First-principles data

## epsilon-iron monosilicide
GGA-PBE results
calculated least direct gap: 0.18 eV
measured: smallest direct gap = 0.07 eV (cubic FeSi (B20), single crystal, 7 K, spectroscopic ellipsometry)

## spodumene (LiAlSi2O6)
r2SCANh results
calculated least direct gap: 7.56 eV

## cooperite (platinum(II) sulfide)
r²SCAN results
calculated least direct gap: 0.79 eV
measured: optical gap = 0.8 eV (tetragonal, B17, polycrystal)

## Ba3ThSe7 in Imm2, on the r2SCAN+rVV10 structure
CAM-B3LYP results
calculated least direct gap: 4.55 eV